Calculated properties

Br4MnRb2 [Fmmm] (-2% uniaxial strain along [001]) was studied in DFT (PBEsol), where its net magnetic moment μ equals 0.0 μB/atom.

Pb4Se4SnTe [R3m] was studied in rev-vdW-DF2, where its computed energy band gap equals 0.3 eV. Measurements on Pb4Se4SnTe (alloy, Fm-3m) find a band gap of 0.14 eV (300 K, handbook value).

Within r2SCAN+rVV10, NiTa3W2 [P4/mmm] is found to have a formation energy of 0.1 eV atom⁻¹.

hexagonal cesium vanadium trichloride was studied in DFT (r2SCAN), where its net magnetic moment μ equals 0.6 μB/atom.

Sc5PdZn4 [P4/mmm] was studied in hybrid DFT (HSE06), where its electronic DOS in a window of about ±0.2 eV centered on the Fermi energy equals 0.558 states/eV per atom.

Within DFT (PBEsol), CaGaPd [P2_1/c] is found to have a volume of 20 Å³/atom.

Within r2SCAN+D3(BJ), TiPt2S5Se [Cm] (+0.75% uniaxial strain along [100]) is found to have a maximum first-shell bond length around titanium of 2.607 Å and a mean transverse strain ε_trans of -0.146 %.

Within PET-MAD-S 1.6 (machine-learned potential), CaGa4YZn2 [Amm2] (remark: without LO-TO splitting) is found to have a highest-frequency Γ mode without LO–TO splitting of 226 cm^-1.

Ge2MgO5Sn2 [Cm] was studied in DFT (r2SCAN) (remark: doubtful: the cell's symmetry or starting geometry may have kept it from a lower structure), where its conduction-band effective mass equals 0.50 m_0.

CaO5V2 [Pmmn] was studied in DFT (r2SCAN) (remark: not the ground state), where its highest spin magnetic moment among all atomic sites equals 1.005 Bohr magnetons.

Within DFT (r2SCAN), Co3NiIn12 [Amm2] (at 1.5 GPa) is found to have a maximum first-shell bond length around cobalt of 2.912 Å and a volumetric change of -1.815 %.

Within TM, Mg2Pd5Ag3Au2 [Cm] is found to have a volume of 16 Å³/atom.

Within hybrid DFT (HSE06), RbKCl2F12 [R-3] (+1% biaxial strain in the (11-20) plane) is found to have a volume of 16 Å³/atom.

CoFe10Pd [P-1] was studied in HISS, where its computed energy band gap equals 0.0 eV.

AlCu3GaHf2Ni [P3m1] (at 2.5 GPa) was studied in DFT (LDA), where its electronic DOS in a window of about ±0.4 eV centered on the Fermi energy equals 0.426 states/eV per atom.

ordered Ba0.5Ca0.5Se0.5Te0.5 [Cm] was studied in PET-OMAD-S+D3(BJ) (machine-learned potential), where its incompressibility equals 43 GPa.

Within DFT (r2SCAN), SnZrO3 [Amm2] (+0.5% biaxial strain in the (010) plane) is found to have a conduction-band effective mass of 0.38 m_0.

AuLa2Ni2 [Cmmm] (-1.6% biaxial strain in the (001) plane) was studied in DFT (r2SCAN), where its volume equals 21 Å³/atom.

ordered Hf0.5Zr0.5S1.5Se0.5 [Pm] was studied in vdW-DF2, where its incompressibility equals 31 GPa.

NiO6Sm2Sn [P4/mmm] was studied in DFT (PBEsol), where its formation energy equals -2.2 eV atom⁻¹.

F4KO2OsRb [Cm] (at 8 GPa) was studied in hybrid DFT (HSE06), where its volume equals 14 Å³/atom.

zinc-blende cadmium selenide was studied in evGW0@r2SCAN, where its computed energy band gap equals 1.6 eV. In experiments on CdSe (F-43m), the band gap is 1.7 eV (zincblende, 300 K).

Ta5V2 [R-3m] was studied in PET-OMat-S (machine-learned potential), where its volume equals 17 Å³/atom.

Au5CdP [P4/mmm] was studied in DFT (r2SCAN), where its electronic DOS in a window of about ±0.2 eV centered on the Fermi energy equals 0.350 states/eV per atom.